Computed values

r2SCAN gives Ga2SnTe (I-42d, #122) a density of 5.35 g/cc, an energy above the convex hull of competing phases of 36 meV atom⁻¹ and a cohesive energy (E_coh) of 2.99 eV/atom. the RPA on formation and cohesion (on r2SCAN's orbitals) gives barite-type CaSO4 a RPA atomization energy per atom of 4.69 eV/atom and a RPA formation energy of -2.34 eV/atom. Measurements on CaSO4 (Cmcm) find a cohesive energy of 2887.8 kJ/mol (298 K, enthalpy of atomisation at 298.15 K) and a formation enthalpy of -1434.5 kJ/mol, or -2.4779 eV/atom (298 K, anhydrous). r2SCAN+rVV10 gives gurimite (Ba3V2O8) a mean atomic volume of 16 Å³ per atom. In experiments on it, the volume is 15.79 Å³/atom (diffraction). r2SCAN predicts that Ba2Ru3O10 (C2/m, #12) has a density of 5.74 g/cc, an energy above the convex hull of competing phases of 61 meV atom⁻¹ and a cohesive energy (E_coh) of 5.09 eV/atom. r2SCAN gives Zn2Sn2AsP3 (C2) a total magnetic moment per atom of 0.0 μB/atom. r2SCAN+DMFT at 600 K with a fixed double counting, paramagnetic gives V2InC (P6_3/mmc, #194) a paramagnetic DMFT band gap of 0.0 eV, a m*/m_DFT from DMFT of 1.20, a DMFT Sommerfeld coefficient C_el/T per formula unit of 6.6 mJ/(mol K²), a largest equal-time local moment along one axis in DMFT of 1.80 Bohr magnetons and a largest long-lived local moment of the paramagnet along a single axis from dynamical mean-field theory of 0.20 Bohr magnetons. r2SCAN gives NbFeSb half-Heusler a total magnetic moment per atom of 0.0 μB/atom. r2SCAN gives the (011) surface of B8O (Cm) (remark: may be polar) an E_surf of 3.2 J/m2. r2SCAN predicts that Fe3GaSi2 (P2_12_12_1, #19) has a compression modulus of 173 GPa. the RPA on the spins' coupling (on r2SCAN+U's orbitals) gives RbFeP2O7 (P2_1/c, #14) a RPA ferromagnetic stabilization energy of -6 meV per magnetic atom. r2SCAN gives Ti4AlGe6Si (Pmm2, #25) a ΔH_f of -0.5 eV/atom. r2SCAN+rVV10 gives FeNbTe3 (P2_1/m, #11) a density of 6.59 g/cc, an energy above the convex hull of competing phases of 6 meV atom⁻¹ and a cohesive energy (E_coh) of 4.21 eV/atom. r2SCAN+rVV10 gives Tl3OCl (P63/mmc) a density of 8.68 g/cc, an energy above the convex hull of competing phases of 34 meV atom⁻¹ and a cohesive energy (E_coh) of 3.10 eV/atom. r2SCAN predicts that Fe2CuGe2 (Pmma, #51) has a maximum on-site magnetic moment of 2.37 Bohr magnetons, a saturation magnetization of 0.00 T, a magnitude of the spin polarisation P at the Fermi energy of 0.00 % and an energy by which FM order is favored over the best competing order of -34 meV per magnetic atom. r2SCAN gives o-Fe3B (121) a work function Φ of 4.5 eV. derived from diffusion Monte Carlo on cohesion (with LDA's fixed nodes) and from the RPA on formation and cohesion (on r2SCAN's orbitals) predicts that BaSeF (C2/m) has a cohesive energy missed by the RPA of 0.16 eV/atom. r2SCAN predicts that CaV2O6 (C2/m, #12) has a ΔH_f of -2.8 eV/atom. As measured, CaV2O6 (C2/m) has a formation enthalpy of -2330 kJ/mol (298 K). r2SCAN predicts that Os3Rh (P-6m2, #187) has a density of 20.03 g/cc, an energy above the convex hull of competing phases of 16 meV atom⁻¹, a cohesive energy (E_coh) of 7.44 eV/atom and a density of states at the Fermi level of 0.74 per eV per atom. r2SCAN predicts that LiFe3Ni12 (P4/mmm, #123) has a maximum on-site magnetic moment of 3.17 Bohr magnetons, a saturation magnetization of 1.16 T, a magnitude of the spin polarisation P at the Fermi energy of 45 % and an energy by which FM order is favored over the best competing order of 14 meV per magnetic atom. r2SCAN gives Na2ZnSn3 (Pmc2_1, #26) a density of 5.21 g/cc, an energy above the convex hull of competing phases of -2 meV atom⁻¹, a cohesive energy (E_coh) of 2.42 eV/atom and a density of states at the Fermi level of 0.14 per eV per atom. r2SCAN predicts that Mo5Ge3 (I4/mcm) (remark: the crystal is unstable) has a negative of the reaction energy (−ΔE_r) with solid S of 1.44 eV per S atom. r2SCAN predicts that ThMg2Si2 (P-3m1, #164) has a compression modulus of 72 GPa. r2SCAN gives rock-salt ZrC (Fm-3m) a density-of-states ratio g(E_F)/⟨g(E)⟩ (average taken on the fuller side) of 0.5 and an avg. density of states g(E) (fuller side) of 0.26 per eV per atom. r2SCAN+rVV10 predicts that Mg2CdZnS4 (I-42m, #121) has a modulus of rigidity (G) of 22 GPa and a Young's modulus of elasticity of 59 GPa.